When LiTa3B8 (space group #191) is calculated with DFT (r2SCAN), the V/N is 9.2 Å³/atom.
When Ca2ZnRhO6 (space group #12) is calculated with DFT (r2SCAN), the V/N is 11.5 Å³/atom.
We ran r²SCAN+rVV10 on InAlCl4 (space group #62) and found that its V/N is 28.2 Å³/atom. In the lab, it shows a volume of 29.78 Å³/atom (298 K, diffraction).
When Rh4IrPt3 (space group C2/m) is calculated with DFT (r2SCAN), the V/N is 14.3 Å³/atom.
When Y2FeNiC (space group P4/mmm) is calculated with DFT (r2SCAN), the V/N is 17.6 Å³/atom.
We ran DFT (r2SCAN) on Ba5Sb2O10 (space group #36) and found that its V/N is 17.1 Å³/atom.
When MnPt5As (space group #123) is calculated with DFT (r2SCAN), the V/N is 15.8 Å³/atom.
We ran DFT (r2SCAN) on Gd5In3O (space group #140) and found that its V/N is 27.0 Å³/atom.
When Ba2ZnSbN (space group #11) is calculated with r²SCAN+rVV10, the V/N is 28.3 Å³/atom.
When CaMg9Ni3 (space group #12) is calculated with DFT (r2SCAN), the V/N is 19.2 Å³/atom.
We ran DFT (r2SCAN) on Zr2MnGa (space group #123) and found that its V/N is 18.9 Å³/atom.
When NbPtAuZn (space group #99) is calculated with DFT (r2SCAN), the V/N is 15.8 Å³/atom.
When HfMoZn4 (space group F-43m) is calculated with DFT (r2SCAN), the V/N is 14.7 Å³/atom.
When Sc4RuGa3 (space group #25) is calculated with DFT (r2SCAN), the V/N is 19.0 Å³/atom.
We ran DFT (r2SCAN) on Ba2Cu4Zn5 (space group #12) and found that its V/N is 20.3 Å³/atom.
When VMn2Ga5 (space group I4/mmm) is calculated with DFT (r2SCAN), the V/N is 14.4 Å³/atom.
We ran r²SCAN+rVV10 on Rb2CeU2Se6 (space group #12) and found that its V/N is 34.6 Å³/atom.
We ran DFT (r2SCAN) on Hf3ZnO (space group Cmcm) and found that its V/N is 16.2 Å³/atom.
When ScNbSn (space group #129) is calculated with DFT (r2SCAN), the V/N is 21.7 Å³/atom.
We ran r²SCAN+rVV10 on Sc6Bi5Te (space group #12) and found that its V/N is 26.5 Å³/atom.
We ran DFT (r2SCAN) on Sr2YPd9 (space group R-3m) and found that its V/N is 18.9 Å³/atom.
We ran r²SCAN+U+rVV10 on KMnSnI5 (space group #15) and found that its V/N is 43.0 Å³/atom.
We ran DFT (r2SCAN) on HoAgSe2 (space group P212121) and found that its V/N is 24.6 Å³/atom.
We ran DFT (r2SCAN) on Ca2PtAg (space group #11) and found that its V/N is 24.4 Å³/atom.